tetragonal PbTeY2 (I4_1/amd, No. 141) / r2SCAN+rVV10 / ΔEf -1.23 eV per atom
corundum-type indium oxide (R-3c, No. 167) / DFT (r2SCAN) / density ρ 7.23 g/cm3 / signed distance to the hull of all other phases (positive above) 21 meV atom⁻¹ / cohesion energy 4.49 eV per atom [expt.: density 7.31 g/cm³ (corundum type, calculated from cell); In2O3 (Ia-3): cohesive energy 4.46 eV per atom (heats of formation)]
tetragonal CrCs4Se4 (P4_2/nmc, No. 137) / r2SCAN+rVV10 / density ρ 4.19 g/cm3 / signed distance to the hull of all other phases (positive above) -16 meV atom⁻¹ / cohesion energy 3.17 eV per atom
rhombohedral Cd4O5Zn (R3m, No. 160) / hybrid DFT (HSE06) / calculated minimum vertical gap between the valence and conduction bands 1.10 eV / density ρ 6.41 g/cm3 / signed distance to the hull of all other phases (positive above) 60 meV atom⁻¹ [expt.: Cd0.8Zn0.2O (alloy, Fm-3m): optical gap 2.52 eV (film, Optical gap)]
ScTiP (P4/nmm), no spin / DFT (r2SCAN) / density ρ 4.12 g/cm3 / cohesion energy 5.27 eV per atom / DOS at the Fermi level 0.988 per eV per atom
monoclinic MgO6Sr2Te (11-1) surface (C2/m, No. 12) / DFT (r2SCAN) / specific surface energy 1.41 J/m2
hedenbergite (CaFeO6Si2) / r2SCAN+U, by a search for non-collinear orders / total magnetic moment allowing for noncollinear order 0.00 μB per formula unit
orthorhombic CoHfSi3 (Cmmm, No. 65) / DFT (r2SCAN) / shear modulus G 100 GPa / modulus of elasticity 251 GPa
rhombohedral Co4GaGeMn2 (R-3m, No. 166) / DFT (r2SCAN) / volume 11.4 A^3/atom
calcium carbide-III / diffusion Monte Carlo on cohesion (with LDA's fixed nodes) / DMC cohesive energy 5.92 eV per atom
tetragonal Ir4Mn (I4/m, No. 87) / DFT (r2SCAN) / shear modulus G 180 GPa / modulus of elasticity 449 GPa
orthorhombic Pt3Sm4Zn (Pmm2, No. 25) / DFT (r2SCAN) / density ρ 11.04 g/cm3 / signed distance to the hull of all other phases (positive above) 1 meV atom⁻¹ / DOS at the Fermi level 0.63 per eV per atom